Calculated properties

orthorhombic Li$_{2}$TaNbO$_{6}$ in Amm2 / hybrid DFT (HSE06) / computed direct band gap 5.079 eV
rhombohedral Cd$_{2}$AlBiO$_{6}$ in R3 / hybrid DFT (HSE06) / computed direct band gap 2.033 eV
Zn4Si3GeN8 in P1, at 6 GPa / hybrid DFT (HSE06) / computed direct band gap 4.833 eV
NaRuO3 in R-3c / hybrid DFT (HSE06) (remark: doubtful) / computed direct band gap 1.780 eV
trigonal Hg$_{2}$Mg$_{4}$SeTe$_{5}$ in P3m1, -0.8% uniaxial strain along [11-20] / GW (G₀W₀@r2SCAN) / computed direct band gap 0.771 eV
tetragonal Ag$_{2}$GaAlSe$_{4}$ in I$\bar{4}$ / TPSS / computed direct band gap 0.976 eV
tetragonal BeTe in P4$_{2}$/mnm / hybrid DFT (HSE06) / computed direct band gap 2.948 eV [expt.: BeTe (zinc blende, F-43m): smallest direct gap = 4.1 eV (300 K, optical reflection)]
orthorhombic BaCaCdTe3 in Cmcm, orthorhombic / DFT (LDA) / computed direct band gap 1.407 eV
rhombohedral Al$_{2}$GaAs$_{3}$ in R3 / hybrid DFT (HSE06) / computed direct band gap 1.888 eV
Be2SSe in I-42d / DFT (PBEsol) / computed direct band gap 2.606 eV
α-MoTe$_{2}$ / hybrid DFT (HSE06) / computed direct band gap 1.422 eV [expt.: smallest direct gap = 1.06 eV (spectroscopic ellipsometry)]
monoclinic AlNbO$_{4}$ in P2/c, +2% biaxial strain in the (100) plane / SCAN0 / computed direct band gap 5.785 eV